- Co₂NiAu₆Ga₆ [R3, no. 146]: BEEF-vdW (remark: doubtful: it includes the strain energy of another functional's geometry) energy of formation -0.02 eV per atom
- Nb2MoSi2 [P4/mbm]: DFT (LDA) (remark: doubtful: it includes the strain energy of another functional's geometry) energy of formation -0.59 eV per atom
- AgCu₃Al₃ [R3m, no. 160]: DFT-r2SCAN density of states within about 0.2 eV of the Fermi level 0.285 states/eV per atom
- Zr4Ir4Si3Ge [Pm]: DFT-r2SCAN mean distance from Ge to its 9 nearest neighbours 2.695 Å, mean distance from Si to its 9 nearest neighbours 2.659 Å
- Sc₂ZrPd [P4/mmm, no. 123], (110) surface plane, d_slab = 4.6 Å: DFT-PBEsol work function 3.44 eV
- Ti₂TaNi₂Al₅ [P4/mbm, no. 127], neutral aluminum vacancy defect (v_Al) (next to 4 Al, 4 Ni and 4 Ti), 40 atoms per supercell: DFT-HSE06 density of states within about 0.4 eV of the Fermi level 0.434 states/eV per atom
- ScIrGa2 [P21/m], (001) surface, 14.4 Å film: BEEF-vdW work function 3.65 eV
- Ta₄CoP [P4/mcc, no. 124], (101) surface plane, d_slab = 3.8 Å: DFT-HSE06 work function 4.10 eV
- L12 TiPt₃, molybdenum substituting for platinum (Mo_Pt), 1 out of 24: DFT-PBEsol (remark: doubtful) density of states within about 0.4 eV of the Fermi level 0.528 states/eV per atom
- CaIn2Ge2 [P-3m1]: TM density of states within about 0.2 eV of the Fermi level 0.129 states/eV per atom
- orthorhombic perovskite ZnGeO₃, magnesium substituting for zinc (Mg_Zn), 1 out of 8: DFT-HSE06 calculated widest gap near the Fermi level 4.143 eV, calculated gap between filled and empty levels 4.143 eV
- LaFeCN [P4/nmm, no. 129]: DFT-r2SCAN lattice constant a 3.615 Å, lattice constant c 7.453 Å, density 7.527 g/cm³, mean distance to the nearest neighbour 1.887 Å, mean distance from Fe to its 4 nearest neighbours 2.061 Å
- Ca₃RhZn₃ [P1̄, no. 2], zirconium substituting for calcium (Zr_Ca) (8-fold site), 1 out of 12: PET-OMat-S (machine-learned potential) substitution energy 0.23 eV
- CoI₂O₆ [P2₁, no. 4], (001) surface plane, d_slab = 9.3 Å: LDA+U calculated band gap 1.88 eV [expt.: bulk CoI2O6 (P21): band gap 3.7 eV (powder, optical absorption edge)]
- ZrNi₂Si₂ [Fmmm, no. 69]: DFT-r2SCAN density of states within about 0.4 eV of the Fermi level 0.578 states/eV per atom
- Ruddlesden-Popper Sr₂TiO₄, gadolinium substituting for titanium (Gd_Ti), 1 out of 5: GAM (remark: doubtful: it includes the strain energy of another functional's geometry) substitution energy 3.29 eV